DFT-PBEsol run on Al5As4P (space group I-4) finished: theoretical smallest direct gap = 1.776 eV
GLLB-SC run on Hg2Be3Se3Te2 (space group Cm), +2% uniaxial strain along [010] finished: theoretical smallest direct gap = 1.327 eV
GW (G0W0 from r2SCAN) run on S (space group Pnnm) finished: theoretical smallest direct gap = 3.851 eV
evGW0@PBEsol run on CaBaGeS4 (space group P2_1/m), uniaxial [100] strain of -3% finished: theoretical smallest direct gap = 4.313 eV
GW (G0W0 from r2SCAN) run on Hg3Mg2SeSTe3 (space group C222_1) finished: theoretical smallest direct gap = 0.982 eV
r2SCAN+D3(BJ) run on C2H6Mg (space group P2_1/c) finished: theoretical smallest direct gap = 3.013 eV
r2SCAN+rVV10 run on PtLa4O8 (space group Cmmm) finished: theoretical smallest direct gap = 2.470 eV
DFT-PBEsol run on BaCu2GeS4 (space group I-42m) finished: theoretical smallest direct gap = 0.725 eV; vs experiment: BaCu2GeS4 (P3121): band gap 2.47 eV (powder)
hybrid DFT (HSE06) run on AuAgLa6O12 (space group C2/m), (001) in-plane biaxial strain of -3% finished: theoretical smallest direct gap = 2.717 eV, mean in-plane stress, positive in tension = -8.394 GPa
HSE06+D3(BJ) run on C8H10N2O6 (space group P1), uniaxial [100] strain of +2.4% finished: theoretical smallest direct gap = 4.535 eV
vdW-DF3-opt2 run on Ca2Cs4Cl4IBr3 (space group Amm2), uniaxial [010] strain of +1% finished: theoretical smallest direct gap = 4.132 eV
GW (G0W0 from r2SCAN) run on SnMg2K4Si (space group Amm2) finished: theoretical smallest direct gap = 0.973 eV
DFT (LDA) run on V2Ba3O8 (space group R-3m) finished: theoretical smallest direct gap = 3.945 eV; vs experiment: band gap 3.57 eV (powder, UV-vis diffuse reflectance)
TASK run on Ga4InP2As3 (space group Imm2), (001) in-plane biaxial strain of -3% finished: theoretical smallest direct gap = 1.765 eV
mBJ run on AlSc3Se3S3 (space group R3) finished: theoretical smallest direct gap = 2.235 eV
hybrid DFT (HSE06) run on MgCdS2 (space group Cmc2_1) finished: theoretical smallest direct gap = 2.230 eV
RS-DDH run on TlNO2 (space group P3121), -1.2% biaxial strain in the (0001) plane finished: theoretical smallest direct gap = 3.773 eV
HSE06+D3 run on As4Te5 (space group P2_1/m) finished: theoretical smallest direct gap = 1.559 eV
TPSSh run on Al7P4Sb3 (space group R3) finished: theoretical smallest direct gap = 2.173 eV
hybrid DFT (HSE06) run on GaCsSe3 (space group Cc), shear strain of +1.5% between the [100] and [010] directions finished: theoretical smallest direct gap = 2.902 eV, energy relative to the unstrained cell = 0.165 meV/atom, shear stress = 0.098 GPa; vs experiment: GaCsSe3 (P21/c): optical gap 2.17 eV (at an unstated temperature, by diffuse reflectance, on a powder)
HSEsol run on AuNaSe (space group Cmcm) finished: theoretical smallest direct gap = 2.844 eV
DFT-PBEsol run on Hg3BeS4 (space group P-43m) finished: theoretical smallest direct gap = 0.617 eV
B3LYP run on chalcopyrite CdGeAs2 (space group I-42d) (remark: doubtful: the run may have ended in a false, metastable or unconverged electronic or spin state) finished: theoretical smallest direct gap = 0.175 eV; vs experiment: band gap 0.52 eV (298 K)
hybrid DFT (HSE06) run on SiC (space group P3m1) finished: theoretical smallest direct gap = 3.899 eV, median energy of the optical transitions = 8.889 eV; vs experiment: SiC (cubic, F-43m): smallest direct gap 6.0 eV (300 K)
r2SCANh run on ZrGeO4 (space group R-3m), on the lattice of ZrTiO4 finished: theoretical smallest direct gap = 2.943 eV
DFT-PBEsol run on ZrSnO3 (space group P4mm), uniaxial [110] strain of +1%, laterally clamped finished: theoretical smallest direct gap = 2.010 eV
HISS run on Si2H2Cl4 (space group P2_1/c), at 4 GPa finished: theoretical smallest direct gap = 6.228 eV
AM05 run on Hf2RuPdAs2 (space group I-42d) finished: theoretical smallest direct gap = 0.483 eV
HISS run on C30H36Br2N2O4 (space group P-1), at 1 GPa finished: theoretical smallest direct gap = 2.857 eV
hybrid DFT (HSE06) run on AlLaSiO (space group P6_3mc) finished: theoretical smallest direct gap = 1.516 eV, hole mass (harmonic mean over directions) = 0.569 m_e
DFT (r2SCAN) run on distorted-rutile NbO2 (space group I4_1/a) finished: theoretical smallest direct gap = 0.794 eV
HSE06@PBE run on MgSn5O6 (space group P4mm), at 4.5 GPa finished: theoretical smallest direct gap = 2.023 eV